Mg2O6SiSn in R3 was studied in GGA-PBEsol, where its Debye temperature from elastic constants equals 682.3 K.
MnGeS2 in C2/m was studied in PET-OMat-S (machine-learned potential), where its Debye temperature from elastic constants equals 362.2 K.
Bi2ClLaO4 in P4/mmm (on the lattice of YBi2O4Cl) was studied in GGA-PBEsol, where its Debye temperature from elastic constants equals 297.2 K.
Within r²SCAN, CSi5 in P3m1 is found to have a Debye temperature from elastic constants of 693.2 K.
ordered Ta0.5Nb0.5N in Imm2 was studied in GGA-PBE, where its Debye temperature from elastic constants equals 684.8 K and its hole effective mass (harmonic mean over directions) equals 0.176 mₑ.
Within GGA-PBE, Li7Pb2 in Cmmm is found to have a Debye temperature from elastic constants of 259.3 K.
Al2As2InP in P3m1 was studied in r²SCAN, where its Debye temperature from elastic constants equals 363.8 K.
Within PET-OMat-S (machine-learned potential), In4BAlAs5P in Cm is found to have a Debye temperature from elastic constants of 281.2 K.
Within r²SCAN, Si5Sn in P3m1 is found to have a Debye temperature from elastic constants of 492.0 K.
Within MACE-MPA-0 (machine-learned potential), GePbSSe in Pmc21 is found to have a Debye temperature from elastic constants of 165.2 K.
Within GFN1-xTB (tight binding), Al8GaInP10 in Cm is found to have a Debye temperature from elastic constants of 427.8 K.
rock-salt CdTe in Fm-3m was studied in PET-MAD-S 1.6 (machine-learned potential), where its Debye temperature from elastic constants equals 209.6 K. In the lab, CdTe (zincblende, F-43m) shows a Debye temperature of 160 K (calorimetric, low-temperature limit).
In2Te5 in I4/m was studied in GGA-PBEsol, where its Debye temperature from elastic constants equals 160.3 K.
ordered In0.75Ga0.25Te in Cmmm was studied in GGA-PBEsol, where its Debye temperature from elastic constants equals 182.1 K.
Al3Ga3N4P2 in Cm was studied in PET-OMat-S (machine-learned potential), where its Debye temperature from elastic constants equals 617.4 K.
beta-CuGaO2 was studied in GGA-PBEsol, where its Debye temperature from elastic constants equals 350.8 K.
Within r²SCAN, As2BGa in P-4m2 is found to have a Debye temperature from elastic constants of 466.4 K.
Ag2Te in Cmce was studied in PET-OMAD-S (machine-learned potential), where its Debye temperature from elastic constants equals 119.1 K. In experiments on Ag2Te (α, monoclinic, P21/c), the Debye temperature is 150 K (80 K).
Within RPBE, Ni is found to have a Debye temperature from elastic constants of 477.4 K. When it is measured, the Debye temperature is 375 K (fcc, mean value).
Within GGA-PBE, BGaP2 in P-4m2 is found to have a Debye temperature from elastic constants of 613.6 K and a hole effective mass (harmonic mean over directions) of 0.244 mₑ.
Within GFN1-xTB (tight binding), fcc Ti is found to have a Debye temperature from elastic constants of 482.6 K. Measurements on Ti (hcp, P63/mmc) find a Debye temperature of 430 K.
AlO3Y in R-3 was studied in DFT-LDA, where its Debye temperature from elastic constants equals 576.4 K.
wurtzite GaP in P63mc was studied in DFT-LDA, where its Debye temperature from elastic constants equals 431.2 K. When GaP (F-43m) is measured, the Debye temperature is 446 K (300 K).
Mg3ZnO4 in Cmmm was studied in rigid-ion Morse (force field), where its Debye temperature from elastic constants equals 754.3 K.
HfVO4 in Pmn21 was studied in MACE-MPA-0 (machine-learned potential), where its Debye temperature from elastic constants equals 364.0 K.
Within revPBE+D3(BJ), Cd2SeTe2Zn in P3m1 is found to have a Debye temperature from elastic constants of 155.8 K.
KMgBi in P4/nmm was studied in DFT-LDA, where its Debye temperature from elastic constants equals 186.4 K. Experiment gives KMgBi (P4/nmm) a Debye temperature of 212 K (single crystal, calorimetric, T^3 term of heat capacity).
Ga2InSb3 in Imm2 was studied in GGA-PBE (remark: doubtful), where its Debye temperature from elastic constants equals 220.3 K.
Within DFT-LDA, wurtzite AsGa in P63mc is found to have a Debye temperature from elastic constants of 337.3 K. Experimentally, AsGa (F-43m) has a Debye temperature of 344 K (0 K).
ordered Si0.5Sn0.5 in P-6m2 was studied in r²SCAN, where its Debye temperature from elastic constants equals 334.5 K.
ordered Sn0.5Si0.5O2 in Cmmm was studied in DFT-LDA, where its Debye temperature from elastic constants equals 734.6 K.
Within PET-MAD-S 1.6 (machine-learned potential), C2Cu3Ru3Sc2 in Pmmm is found to have a Debye temperature from elastic constants of 429.6 K.